DFT results

Sm(SeO4)(OH) in P-1, No. 2 | HSE (remark: 4f levels left out) | calculated lowest direct bandgap 5.53 eV | calculated energy gap including spin-orbit interaction 5.53 eV
AgCu3I4 in R3m | HSE | calculated lowest direct bandgap 2.47 eV
ScGa(BO3)2 in R-3, No. 148 | HSE | calculated lowest direct bandgap 6.68 eV | calculated energy gap including spin-orbit interaction 6.51 eV
wurtzite BeTe | HSE | calculated lowest direct bandgap 3.53 eV | calculated energy gap including spin-orbit interaction 2.59 eV [experiment: BeTe (F-43m): smallest direct gap = 4.1 eV (298 K); BeTe (zincblende, F-43m): band gap = 2.7 eV]
Sb2SiO5 in Cmc21 | HSE | calculated lowest direct bandgap 5.00 eV | calculated energy gap including spin-orbit interaction 4.45 eV | ρ 3.59 g/cm^3 | decomposition energy (negative if stable) 44 meV per atom
LaTa3O9 in P21/m, No. 11 | HSE | calculated lowest direct bandgap 4.80 eV
BiSc2SbO6 in R3, No. 146 | HSE | calculated lowest direct bandgap 4.40 eV
BaGeN2 in C2/c, No. 15 | HSE | calculated lowest direct bandgap 2.98 eV | calculated energy gap including spin-orbit interaction 2.68 eV
K7La5H2O10 in C2/m, No. 12 | HSEsol | calculated lowest direct bandgap 3.93 eV | calculated energy gap including spin-orbit interaction 3.92 eV | ρ 4.26 g/cm^3 | decomposition energy (negative if stable) 38 meV per atom
double perovskite Ba2CaTeO6 | HSE | calculated lowest direct bandgap 5.22 eV
Sr2BeSb2 in Pmmn | HSE | calculated lowest direct bandgap 0.41 eV | calculated energy gap including spin-orbit interaction 0.00 eV
Sc6Ge3N8 in P-3m1, no spin | r²SCAN | calculated lowest direct bandgap 0.65 eV
Tl2O in P63/mmc | HSE | calculated lowest direct bandgap 1.47 eV
Hf2ZrSe6 in P-3m1 | HSE | calculated lowest direct bandgap 1.85 eV | calculated energy gap including spin-orbit interaction 0.88 eV
Sc6WN8 in Fm-3m, No. 225 | r2SCANh | calculated lowest direct bandgap 1.33 eV | ρ 5.31 g/cm^3 | decomposition energy (negative if stable) 42 meV per atom
Na2MgNb4O8 in P2/m, No. 10 | HSE | calculated lowest direct bandgap 2.31 eV | calculated energy gap including spin-orbit interaction 2.17 eV
CaMg3Ni2H8 in P21, No. 4 | HSE | calculated lowest direct bandgap 2.46 eV
LiCaAlN2 in P21/c, No. 14 | HSE | calculated lowest direct bandgap 3.43 eV
villiaumite (NaF) | r²SCAN | calculated lowest direct bandgap 7.28 eV [experiment: band gap = 11.5 eV]
USc6C6 in R-3 | r2SCANh | calculated lowest direct bandgap 0.87 eV | ρ 5.06 g/cm^3 | decomposition energy (negative if stable) 28 meV per atom
Ga3BN4 in Cc | HSE | calculated lowest direct bandgap 3.58 eV | ρ 5.50 g/cm^3
Zr(TeO3)2 in P41212, No. 92 | HSE | calculated lowest direct bandgap 4.66 eV
Rb2Mg2(SO4)3 in P213 | HSE | calculated lowest direct bandgap 7.82 eV
TiP2O7 in P21/c, No. 14 | HSE | calculated lowest direct bandgap 4.79 eV
HgSi2O4 in R-3m | HSE | calculated lowest direct bandgap 3.57 eV | calculated energy gap including spin-orbit interaction 2.94 eV | ρ 4.02 g/cm^3 | decomposition energy (negative if stable) 33 meV per atom
wurtzite ZnSe in P63mc | HSE | calculated lowest direct bandgap 2.51 eV [experiment: band gap = 2.83 eV (wurtzite)]
MgSc2HfTe6 in P-31m, No. 162 | r2SCAN+rVV10 | calculated lowest direct bandgap 1.35 eV
Sn3GeS8 in P-4, No. 81 | HSE | calculated lowest direct bandgap 2.96 eV
MgZnPtO4 in Imma, No. 74 | HSE | calculated lowest direct bandgap 2.73 eV | calculated energy gap including spin-orbit interaction 2.79 eV | ρ 7.54 g/cm^3 | decomposition energy (negative if stable) -26 meV per atom
BaYCuTe3 in Cmcm | HSE | calculated lowest direct bandgap 1.50 eV | calculated energy gap including spin-orbit interaction 0.90 eV
ZrF2 in P63/mmc | HSE | calculated lowest direct bandgap 2.98 eV
NaLiMg2Zn4Ga2O10 in P21, No. 4 | HSE | calculated lowest direct bandgap 3.85 eV